Simulation summary

GGA-PBE predicts that N substituting for O (next to 1 Al) in AlYO3 [P3m1] (8.33% N) has an a-axis length of 3.329 Å, a lattice parameter c of 6.701 Å, an average distance from the impurity site to its closest neighbour of 1.837 Å and a volume change per atom of 1.399 %. GGA-PBEsol predicts that a sheet of TaNbS2Se2 [Cm] (2 layers) has a workfunction of 5.82 eV. GGA-PBE gives BiIn [P6_3/mmc] an atomic volume of 31.9 A^3/atom. Experiment gives BiIn (P4/nmm) a volume of 29.88 Å³/atom (diffraction). GGA-PBEsol gives the (100) surface of ZrO2 [P42/nmc] (10.8 Å film) an electron affinity χ of 2.36 eV. Experimentally, ZrO2 (phase not stated) has an electron affinity of 2.07 eV. r²SCAN gives the (110) B1 LiH surface (11.4 Å film) a calculated Eg (direct) of 3.694 eV. GGA-PBEsol gives Te substituting for I in Cs2FI [P4/mbm] (1 in 8) a total spin moment ms of the cell of 1 Bohr magnetons and a largest local magnetic moment (spin contribution) of 0.614 Bohr magnetons. GGA-PBEsol gives the (10-10) CuCo surface [P6_3/mmc] (6.4 Å film) a net magnetic moment μ of 0.82 μB per atom. HSE predicts that BiSbAs2O10 [P-1] has a calculated band gap Eg of 2.48 eV. GGA-PBEsol predicts that ZnK4PAs [R3m] (remark: without LO-TO splitting) has a highest Γ-point phonon frequency of 395 cm^-1. PET-MAD-S 1.6 (machine-learned potential) gives SnSi3SSe7 [P1] an incompressibility of 23 GPa. HSE06@PBE predicts that a neutral sulfur antisite on the silicon site in HP3-SiS2 (24-atom cell) has a calculated widest band gap in the vicinity of the Fermi level of 1.391 eV and a calculated HOMO-LUMO gap of 1.391 eV. HSE06@PBE predicts that rhombohedral BN has a calculated band gap Eg of 5.38 eV. Measurements on it find an optical gap of 5.95 eV (3-layer polytype, 8 K, micro-photoluminescence). GGA-PBE gives TiMoN2 [P-3m1] an atomic volume of 9.9 A^3/atom. r²SCAN predicts that a neutral palladium monovacancy (next to 6 In and 3 Lu) in InPdLu [P31m] (27-atom cell) has a mean radial displacement of the defect's first coordination shell (positive outward) of -0.088 Å and a maximum change in position of a host atom of 0.313 Å. SevenNet-l3i5+D3(BJ) (machine-learned potential) gives chlorine replacing selenium in beta-GaSe [P6_3/mmc] (under +2.4% of biaxial strain in the (0001) plane, 1 in 16) an energy of substitution of -0.21 eV. r²SCAN gives a neutral P vacancy in alpha-Sr3P2O8 [R-3m] (52-atom cell, from the pure elements) a formation enthalpy of 14.06 eV. PBE+D3 gives the (010) AlIn2P2As surface [Cm] (4.1 Å film) an electron affinity χ of 3.42 eV. PET-OMAD-S (machine-learned potential) gives Zn2HgCd2SeS4 [Cm] a formation energy of -0.59 eV atom⁻¹. GGA-PBE predicts that fluorine replacing oxygen in MgSiO3 [R3c] (1 in 24) has an energy of substitution of 2.50 eV. GGA-PBE predicts that the (100) NiCo2Si6 surface [I4/mmm] (7.6 Å film) has a DOS near EF (about ±0.2 eV) of 0.538 states/eV per atom. DFT-LDA predicts that the (110) CuAl surface [P4/mmm] (11.8 Å film) has a calculated band gap Eg of 0.00 eV. Measurements on bulk CuAl (body-centered orthorhombic) find a band gap of 0 eV (metallic, no gap). PBEsol0 predicts that Zn2CuAs2O8 [P-1] has a net magnetic moment μ of 0.08 μB per atom. PET-OMAD-S (machine-learned potential) predicts that WMo [P21/m] has a formation energy of 0.00 eV atom⁻¹. rVV10 predicts that an ultrathin sheet of NiBr2 [R-3m] (3 layers) has a net magnetic moment μ of 0.67 μB per atom. r²SCAN gives germanium replacing boron in Na2RbBO3 [Pmmn] (1 in 4) a total spin moment ms of the cell of 1 Bohr magnetons and a largest local magnetic moment (spin contribution) of 0.238 Bohr magnetons. GGA-PBE gives a neutral chlorine monovacancy (6-fold site) in MgLi6Cl8 Suzuki phase (30-atom cell, from the pure elements) (remark: doubtful: it includes the strain energy of another functional's geometry) a formation enthalpy of 4.50 eV. GGA-PBEsol predicts that NiPdSi2 [Pmn2_1] has a DOS near EF (about ±0.4 eV) of 0.284 states/eV per atom. DFT-LDA predicts that indium replacing manganese in Cr2MnS4 [I4_1/amd] (1 in 4) (remark: doubtful: it includes the strain energy of another functional's geometry) has an energy of substitution of -0.18 eV. DFT-LDA gives the (100) surface of IrNiSi2 [Pmn21] (3.5 Å film) a DOS near EF (about ±0.2 eV) of 0.708 states/eV per atom. MACE-MPA-0 (machine-learned potential) predicts that a neutral germanium monovacancy (4-fold site) in cubic spinel Ge3N4 (28-atom cell, Ge-rich) has a formation enthalpy of 5.67 eV. HSE predicts that an ultrathin sheet of BiSc3S2Se2Te2 has a calculated band gap Eg of 1.26 eV. GGA-PBE gives the (0001) C40 TaSi2 surface (4.4 Å film) a nearest-neighbor distance averaged over all atoms of 2.574 Å, an extent of the slab's atomic coordinates along the surface normal of 2.404 Å and a minimum interatomic distance of 2.574 Å.